Calculated properties

LDA run on beta-Sn (110) (space group No. 141), 6.3 Å film finished: WF = 4.31 eV; vs measured: Sn (β (white tin), I41/amd): work function 4.3 eV (photoelectric)
HSE06 run on WMoS4, Se_{S} defect (next to 1 Mo and 2 W) in a sheet, 1 in 24 (remark: doubtful) finished: electron affinity = 3.78 eV
LDA run on orthorhombic GaAlN2 (100) (space group No. 31), 9.5 Å film finished: ionization potential (IP) = 6.15 eV
PBEsol run on trigonal SnGe4C (11-20) (space group No. 156), 3.9 Å film finished: density of states within about 0.2 eV of the Fermi energy = 0.709 states/eV per atom
PET-OMat-S (machine-learned potential) run on antifluorite Ca2Ge, neutral Ca_{i} defect, 48-atom cell, Ge-rich finished: ΔE_f = 1.29 eV
r²SCAN+D3(BJ) run on monoclinic TiSn3S7Se (space group No. 8), sheet, 2 layers (remark: doubtful) finished: electron affinity = 6.00 eV
r2SCAN run on rhombohedral InGa4AlP6 (space group No. 146), Cd_{Ga} defect (site 1 of 2), 1 in 8 finished: a-axis lattice constant = 6.764 Å, unit cell dimension c = 19.54 Å, mean distance between the dopant and its 4 nearest neighbours = 2.519 Å, volumetric strain based on volume per atom = 1.662 %
LDA run on rhombohedral NaTiAsCl (11-20) (space group No. 160), 3.5 Å film finished: WF = 3.69 eV
PBE run on cubic Cr (110) (space group No. 229), 16.1 Å film (remark: doubtful) finished: WF = 4.83 eV; vs measured: Cr (Im-3m): work function 4.5 eV
PBE run on monoclinic Ga4P3N (space group No. 8) finished: a-axis lattice constant = 13.82 Å, cell parameter along the b axis = 3.734 Å, unit cell dimension c = 6.442 Å, angle β between the conventional lattice vectors a and c = 117.7 degrees
PBEsol run on hexagonal HfZr2NbN4 (space group No. 187) finished: a-axis lattice constant = 3.096 Å, unit cell dimension c = 10.90 Å, volumetric mass density = 9.358 g cm⁻³, average nearest-neighbor distance = 2.231 Å, minimum nearest-neighbour distance = 2.212 Å
PBE run on hexagonal Fe3Pt3SbAs2 (space group No. 189) finished: volumetric mass density = 12.03 g cm⁻³, average nearest-neighbor distance = 2.594 Å, a-axis lattice constant = 7.462 Å, unit cell dimension c = 2.932 Å, mean interatomic distance between arsenic and its 11 nearest neighbouring atoms = 2.751 Å, mean interatomic distance between antimony and its 11 nearest neighbouring atoms = 2.813 Å